We ran r2SCAN on ScAl3O6 (R3, #146) and found that its mass density is 4.00 g/cm³, its energy relative to the most stable decomposition products is 56 meV atom⁻¹ and its cohesive energy (E_coh) is 6.57 eV/atom.
We ran HSE06 on TlOF (Pca21, #29) and found that its computed smallest valence-to-conduction band separation at the same k-point is 0.61 eV.
We ran r2SCAN+U on Li5Fe2Si2O9 (P-1, #2) and found that its mass density is 3.93 g/cm³.
When CsAlMo2O8 (P-3m1, #164) is calculated with G0W0@r2SCAN, before the exciton, the computed G₀W₀ quasiparticle gap (excitonic effects neglected) is 6.85 eV.
When Tl2Hg3S4 (C2/c, #15) is calculated with r2SCAN, the mass density is 7.82 g/cm³, the energy relative to the most stable decomposition products is -8 meV atom⁻¹ and the cohesive energy (E_coh) is 2.24 eV/atom.
When RbPt3B2 (P6/mmm) is calculated with PBE, the mass density is 12.48 g/cm³, the energy relative to the most stable decomposition products is 37 meV atom⁻¹, the cohesive energy (E_coh) is 5.14 eV/atom and the density of states at the Fermi level is 0.24 per eV per atom.
We ran r2SCAN on Sr2GeTcO6 (P2/c, #13) and found that its mass density is 6.26 g/cm³, its energy relative to the most stable decomposition products is 50 meV atom⁻¹ and its cohesive energy (E_coh) is 5.50 eV/atom.
When roquesite (CuInS2) is calculated with r2SCAN, the V/N is 21 Å3/atom. As measured, it has a volume of 21.22 Å³/atom (diffraction).
When SmMnC2 (Amm2, #38) (double counting: fixed, kelvin: 600) is calculated with PBEsol+DMFT at 600 K with a fixed double counting, paramagnetic (remark: 4f levels left out; 4f moments left out), the PM-state E_gap (DMFT) is 0.0 eV, the long-time local moment from DMFT is 2.0 μ_B and the DMFT instantaneous local magnetic moment is 2.64 μ_B.
We ran r2SCAN on Na2Mn3S4 (I-42m) and found that its size of the bipolar splitting is 0.30 eV.
When Li2TaSbO6 (R3, #146) is calculated with DD-r2SCANH with spin-orbit coupling, the difference between the lowest direct and fundamental band gaps (E_dir − E_g) in DD-r2SCANH is 0.41 eV.
We ran PBE on PbS (Pm, #6) and found that its mass density is 4.15 g/cm³, its energy relative to the most stable decomposition products is 163 meV atom⁻¹ and its cohesive energy (E_coh) is 3.39 eV/atom. Measurements on PbS (Fm-3m) find a cohesive energy of 574.2 kJ/mol (298.15 K, atomisation enthalpy at 298 K). Measurements on PbS (phase not stated) find a density of 7500 kg/m³ (cubic).
We ran r2SCAN on Li3AuCl4 (P-1, #2) and found that its V/N is 20 Å3/atom.
When Ba2LuO3Br (P4/nmm, #129) is calculated with an optimally tuned hybrid (PBE-based), the short-range HFX fraction α_SR (tuned) is 24.7 % and the spatial spread of the Wannier orbital on which the hybrid functional is tuned is 1.59 Å².
We ran r2SCAN+rVV10 on LuAuSe2 (Pnma, #62) and found that its mass density is 8.89 g/cm³, its energy relative to the most stable decomposition products is 78 meV atom⁻¹ and its cohesive energy (E_coh) is 4.71 eV/atom.
When CoMnF6 (P4/mmm, #123) is calculated with r2SCAN+U, the computed electronic band gap is 0.0 eV.
When CsYCdTe3 (R3m, #160) (compare: structure) is calculated with PBE, the PBE-optimized volume is 39.02 Å3/atom and the PBE formation energy is -1.075 eV/atom.
We ran PBE on Li3IrO4 (P2/c, #13) and found that its E_form is -1.5 eV/atom.
We ran PBE on CsCl-type LaTl (Pm-3m, #221) and found that its V/N is 32 Å3/atom. Experimentally, LaTl (Pm-3m) has a volume of 30.49 Å³/atom (diffraction).
When NdIrCuGe2 (P4/nmm, #129) is calculated with PBE, the E_form is -0.6 eV/atom.
When Rb4MgHgTe4 (I222, #23) is calculated with PBE, the V/N is 43 Å3/atom.
When DyTeS (P-3m1, #164) is calculated with the learned potential PET-OMat, at its own relaxed structure and not DFT's, the MLIP-relaxed volume is 30.09 Å3/atom, the MLIP formation energy (MLIP-relaxed structures) is -1.445 eV/atom and the ML-potential decomposition energy (negative if stable, all structures relaxed with the same potential) is 120 meV atom⁻¹.
We ran PBE on TaRuOs (Pnma, #62) and found that its E_form is -0.2 eV/atom.
When Na3Fe7O12 (C2/m, #12) is calculated with r2SCAN+U (remark: the magnetic order is undecided), the net spin moment is 0.0 μB per atom.
When NaMn3Ru3P4 (P-6m2) is calculated with PBE, the net spin moment is 0.0 μB per atom.
When BaMnH3 (Pm-3m, #221) is calculated with r2SCAN, the E_form is -0.3 eV/atom.
We ran r2SCAN+rVV10 on Rb4S3 (Pmmm) and found that its net spin moment is 0.0 μB per atom.
When BiB2O3F3 (Cm, #8) is calculated with HSE06, the net spin moment is 0.0 μB per atom.
We ran PBE on cubic pyrochlore AgSbO3 and found that its computed smallest valence-to-conduction band separation at the same k-point is 0.10 eV. Measurements on it find an optical gap of 2.3 eV (at room temperature, by spectroscopic ellipsometry, on a polished pressed pellet).
We ran r2SCAN on InTaSe2 (P-6m2, #187) and found that its E_form is -0.7 eV/atom.
When TlCrF3 (I4/mcm) is calculated with r2SCAN, the largest site-resolved magnetic moment is 3.06 μ_B, the μ_0M_s is 0.00 T and the energy by which FM order is favored over the best competing order is -7 meV per magnetic atom.
We ran HSE06 on ReAlSi (Fdd2) and found that its computed smallest valence-to-conduction band separation at the same k-point is 1.24 eV.